Task: estimate the HSE result for TaRuCoZn (F$\bar{4}$3m) (remark: doubtful).
Answer: computed minimum direct band gap 0.244 eV

Q: What does GGA-PBEsol give for Ag2Rh3Zn (P4/mmm)?
A: The elastic stiffness c13 is 164.7 GPa, the elastic stiffness c33 is 210.9 GPa, the elastic stiffness c44 is 89.05 GPa, the largest single-site spin moment (m$_{max}$) is 0.485 Bohr magnetons, the Hill-averaged Poisson ratio is 0.356 and the isotropic aggregate V$_{P}$ is 4.837 km s⁻¹.

Task: estimate the r²SCAN result for GeMoCSn (P$\bar{4}$m2).
Answer: calculated density 6.525 g/cm3, nearest-neighbor distance averaged over all atoms 2.244 Å, a-axis length 3.481 Å, lattice constant c 12.57 Å and mean distance between the molybdenum site and the 2 closest atoms 1.994 Å

Task: estimate the GGA-PBEsol result for dhcp palladium.
Answer: cell volume per atom 14.6 Å³ per atom
In the lab, Pd (Fm-3m) shows a volume of 14.71 Å³/atom (diffraction).

Q: What does vdW-DF3-opt1 give for PbZn$_{4}$SSe$_{4}$ (R3m)?
A: The effective mass of electrons is 0.83 mₑ.

Task: estimate the HSE result for TiSi$_{2}$C$_{3}$ (P3m1) (P = 10 GPa).
Answer: computed electronic band gap 1.65 eV

Q: What does PBEsol+D3(BJ) give for ordered ZnS$_{0.5}$Se$_{0.25}$Te$_{0.25}$ (Amm2)?
A: The effective mass of electrons is 0.13 mₑ.

Task: estimate the mBJ result for MgInAlO$_{4}$ (R3m).
Answer: computed minimum direct band gap 4.844 eV

Q: What does rVV10 give for AgYAl$_{4}$ (Immm) (remark: doubtful: it includes the strain energy of another functional's geometry)?
A: The E$_{f}$ is -0.19 eV atom⁻¹.

Task: estimate the GGA-PBEsol result for CdGa2Se4 (P-42m).
Answer: cell volume per atom 25.3 Å³ per atom
As measured, CdGa2Se4 (I-4) has a volume of 25.28 Å³/atom (diffraction).

Q: What does HSE give for ordered Cd$_{0.5}$Mg$_{0.5}$S (R3m)?
A: The cell volume per atom is 24.1 Å³ per atom.

Task: estimate the r2SCAN+D3(BJ) result for Zn$_{4}$O$_{3}$S (I$\bar{4}$2m) (P = 12 GPa).
Answer: computed electronic band gap 1.49 eV